DFT results

InGa2AlP4 (Amm2), -1% biaxial strain in the (100) plane; GGA-PBEsol; low-frequency dielectric constant: 12.5
rock-salt yttrium antimonide; GGA-PBEsol; B_0: 65 GPa; vs observed: bulk modulus 58 GPa
Mn2PCl (P3m1, #156), moments aligned ferromagnetically; revPBE; net magnetic moment μ: 1.55 μ_B/atom
Ga4N3As (P3m1, #156); GFN1-xTB (tight binding); average volume per atom: 15.7 Å^3/atom
Pt5NiSi3 (Amm2, #38); LDA; electronic DOS in a window of about ±0.2 eV centered on the Fermi energy: 0.216 states/eV per atom
Ge2As2Te5 (P-3m1, #164), at a pressure of 0.5 GPa; GGA-PBE (remark: doubtful: the gap is so narrow that the bands may be inverted); harmonic average of the effective mass of holes over crystal directions: 0.051 m_e
RuCo (P3m1, #156), -2% isotropic strain within the (0001) plane; r²SCAN (remark: doubtful); E(ε) − E(0): 18.18 meV per atom; average in-plane stress (σ_xx + σ_yy)/2 (tensile > 0): -12.10 GPa
ZnMn2Te4 (Fd-3m, #227), -1.5% isotropic strain within the (111) plane; GGA-PBE; electronic DOS in a window of about ±0.4 eV centered on the Fermi energy: 0.498 states/eV per atom; spin polarization around the Fermi energy: 34.09 %; largest on-site spin moment: 3.647 Bohr magnetons; E(ε) − E(0): 3.609 meV per atom; average in-plane stress (σ_xx + σ_yy)/2 (tensile > 0): -1.258 GPa
Zn6SeS2Te3 (P31m); GGA-PBEsol; formation energy: -0.53 eV per atom
Ga4TeSe2S (P3m1, #156), P3m1 configuration, 25% heteroatomic pairs; PBE+D3(BJ); calculated energy band gap: 0.61 eV
SrAu5 (P6/mmm, #191); PET-OMAD-S (machine-learned potential); formation energy: -0.43 eV per atom
In2GaSb3 (P3m1, #156); PET-OMat-S (machine-learned potential); formation energy: -0.10 eV per atom
Mg2Co3Pt3C2 (P-4m2, #115); GGA-PBEsol; average volume per atom: 12.5 Å^3/atom
La3Sn4 (Cmcm, #63); GGA-PBE; average volume per atom: 31.4 Å^3/atom
ThSbTe (P4/nmm), -2% biaxial strain in the (100) plane; r²SCAN; c: 8.992 Å; mass density: 8.982 g cm⁻³; mean nearest-neighbour (NN) spacing: 3.226 Å; smallest first-neighbour distance of tellurium: 3.283 Å; maximum distance from Te to its first-shell neighbors: 3.288 Å; strain perpendicular to the (100) plane: 2.024 %
sodium ferrite (C2/m, #12), uniaxial [001] strain of +2%; r²SCAN; average volume per atom: 10.6 Å^3/atom; vs observed: unstrained NaFeO2 (Pna21): volume 13.60 Å³/atom (diffraction)
CuZn (Pm-3m, #221), lattice parameters set to AuZn values; WC; electronic DOS in a window of about ±0.2 eV centered on the Fermi energy: 0.282 states/eV per atom; ⟨v_F⟩: 13.15 10⁵ m/s; isotropic shear modulus μ (Hill approximation): 13.31 GPa; Young's modulus E in the Hill approximation: 35.31 GPa; elastic stiffness coefficient c11: 36.01 GPa; elastic stiffness coefficient c12: 32.83 GPa; vs observed: unstrained CuZn (Pm-3m): shear modulus 36.9 GPa (298 K, Hill average of single-crystal elastic constants, ultrasonic), C12 109.7 GPa (single crystal); unstrained CuZn (bcc): Young's modulus 98.067 GPa (polycrystal); unstrained CuZn (bcc, Pm-3m): C11 129.1 GPa (single crystal, ordered)
La2PbHfO6 (R-3, #148), at a pressure of 3 GPa; r²SCAN; volume change: -3.022 %
YCrO4 (I41/a), +1% biaxial strain in the (001) plane; SCAN; net magnetic moment μ: 0.17 μ_B/atom
Hf3ZrO8 (Amm2, #38), applied [010]–[100] shear of +5.4%; GGA-PBE; E(ε) − E(0): 17.20 meV per atom; stress in shear: 8.936 GPa
HfZrN2 (C2/m, #12), uniaxial [001] strain of -3%; GGA-PBE; average volume per atom: 11.8 Å^3/atom
Li2Zn2AlSb (R3m), +1% uniaxial strain along [0001]; LDA; mean strain normal to the load axis: -0.249 %
InY2AlN4 (P3m1, #156), P3m1 configuration, 10% heteroatomic pairs; LDA (remark: doubtful: it includes the strain energy of another functional's geometry); formation energy: -1.23 eV per atom
TiSiC2 (P3m1, #156), lattice parameters set to ZrSiC2 values; GGA-PBEsol; lowest ω_opt(Γ) (< 0 if imaginary): 103.4 1/cm
Al2PAs (Pm); PBE+D3(BJ) (remark: doubtful: it includes the strain energy of another functional's geometry); total energy with respect to the Cm-ordered phase: 2.479 meV per atom
FeCoNi (P2/m, #10), uniaxial [001] strain of -1.6%; GGA-PBE; maximum distance from Fe to its first-shell neighbors: 2.552 Å; mean strain normal to the load axis: 0.391 %
HfZrTi2Si4 (Pmmm, #47), at a pressure of 10 GPa; rSCAN; electronic DOS in a window of about ±0.2 eV centered on the Fermi energy: 0.486 states/eV per atom
LaYAl2O6 (Imm2, #44); r²SCAN+D3(BJ) (remark: doubtful: it includes the strain energy of another functional's geometry); formation energy: -3.66 eV per atom
4H-tin disulfide; r²SCAN+D3(BJ); calculated E_g^dir: 1.886 eV; vs observed: SnS2 (CdI2 type (C6), P-3m1): smallest direct gap 2.88 eV (direct transition, optical absorption)
HfVS4 (Cmmm, #65); WC; electronic DOS in a window of about ±0.2 eV centered on the Fermi energy: 0.605 states/eV per atom; spin polarization around the Fermi energy: 88.02 %; largest on-site spin moment: 1.102 Bohr magnetons
SnSi3C4 (P3m1, #156), +0.75% isotropic strain within the (0001) plane; LDA; average volume per atom: 11.6 Å^3/atom
FeNiB2 (Amm2, #38), +1.2% isotropic strain within the (001) plane; GGA-PBE; electronic DOS in a window of about ±0.2 eV centered on the Fermi energy: 0.391 states/eV per atom; ⟨v_F⟩: 3.433 10⁵ m/s; spin polarization around the Fermi energy: 11.33 %; largest on-site spin moment: 1.219 Bohr magnetons; E(ε) − E(0): 3.221 meV per atom; average in-plane stress (σ_xx + σ_yy)/2 (tensile > 0): 5.434 GPa